| crystal | symmetry | system | method | remark | result | expt. |
|---|---|---|---|---|---|---|
| rhombohedral cobalt aluminide (CoAl) | R-3m | AFM stacking of FM (10-11) layers | PBE | - | density of states within about 0.4 eV of the Fermi level 1.085 states/eV per atom; largest spin moment on one atom 0.000 μB; energy relative to the ferromagnetic start 20.11 meV per Co atom | - |
| rhombohedral Ti4AlCN4 | R3m | - | PET-OMat-S (machine-learned potential) | - | energy of formation -1.40 eV/atom | - |
| PbSi3CGe3 | Pmm2 | - | PBEsol | - | lattice constant a 3.608 Å; lattice constant b 7.981 Å; lattice constant c 5.397 Å; density 5.572 g/cm³; mean distance to the nearest neighbour 2.219 Å; shortest distance from C to its first shell of neighbours 1.938 Å | - |
| rhombohedral CdHgSe2 | R3m | - | B3PW91 | - | calculated band gap 0.52 eV | - |
| tetragonal Mo6PtAl | P-4m2 | +1.5% strain applied along the [100] axis | PBEsol | - | calculated band gap 0.00 eV | - |
| trigonal TaSi5C5Sn | P3 | - | LDA | - | density of states within about 0.4 eV of the Fermi level 0.235 states/eV per atom | - |
| 1T-tin(IV) selenide | P-3m1 | +0.5% strain applied along the [1-100] axis | GW (G₀W₀@PBE) | - | calculated smallest direct gap 1.274 eV | unstrained SnSe2 (P-3m1): smallest direct gap 1.62 eV (optical measurement) |
| trigonal Cd2SeTe | P3m1 | - | HSE06@PBE | - | calculated band gap 0.80 eV | - |
| rhombohedral Pb5C4Ge | R3m | - | rev-vdW-DF2 | - | energy of formation 1.29 eV/atom | - |
| cubic Sr6N2BiAs | Fm-3m | - | PET-OMAD-S (machine-learned potential) | - | energy of formation -0.95 eV/atom | - |
| tetragonal AlGaP2 | P-4m2 | under biaxial strain of -1% in the (001) plane | PBEsol | - | strain normal to the (001) plane 0.956 % | - |
| beta-silicon carbide | - | +1.2% strain applied along the [001] axis | PBE0 | - | calculated smallest direct gap 6.523 eV | unstrained SiC (cubic, F-43m): smallest direct gap 6.0 eV (300 K) |
| hexagonal Sc4GeAlC2 | P-6m2 | +3% axial strain along [0001] at fixed cross-section | LDA | - | density of states within about 0.2 eV of the Fermi level 0.492 states/eV per atom | - |
| trigonal WVS2Se2 | P3m1 | at 1.5 GPa | PBE+D3(BJ) | - | volume 17.8 Å³/atom | - |
| trigonal Sr3GeS | P3m1 | under biaxial strain of +3% in the (0001) plane, other dimensions fixed | SevenNet-l3i5 (machine-learned potential) | - | energy relative to the unstrained cell 12.37 meV/atom; mean in-plane stress, positive in tension 1.535 GPa | - |
| TiSiC2 | P63mc | - | PBE | - | mean electron mass 0.38 m_e | - |
| orthorhombic WRuIrCo | Pmmm | +0.75% strain applied along the [100] axis | optB88-vdW | - | volume 13.7 Å³/atom | - |
| AlB2 | P6/mmm | -4.5% biaxial strain in the (0001) plane, other dimensions held | PBEsol | - | calculated band gap 0.00 eV | - |
| tetragonal CoNiSn2 | P4/mmm | - | PET-OMat-S (machine-learned potential) | without LO-TO splitting | top optical phonon 168 cm-1 | - |
| ZrTi2MoN4 | R3m | +1.2% biaxial strain in the (10-10) plane | PBEsol | - | strain normal to the (10-10) plane -1.131 % | - |
| chalcopyrite silver indium telluride | - | - | PBE | - | lowest optical phonon at the zone centre (negative if imaginary) 31.44 cm⁻¹ | - |
| rhombohedral ScIn2GaO6 | R3 | under biaxial strain of -0.75% in the (0001) plane | MACE-MPA-0 (machine-learned potential) | - | volume 12.0 Å³/atom | - |
| orthorhombic BAlAsSb | Pmm2 | - | r2SCAN | - | density of states within about 0.2 eV of the Fermi level 0.040 states/eV per atom | - |
| trigonal zinc germanium nitride (ZnGeN2) | P3m1 | +0.8% strain applied along the [11-20] axis | PBE | - | lattice constant a 3.210 Å; lattice constant c 5.349 Å; density 5.744 g/cm³; mean distance to the nearest neighbour 1.893 Å; shortest distance from Ge to its first shell of neighbours 1.797 Å; longest distance from Ge to its first shell of neighbours 2.002 Å | - |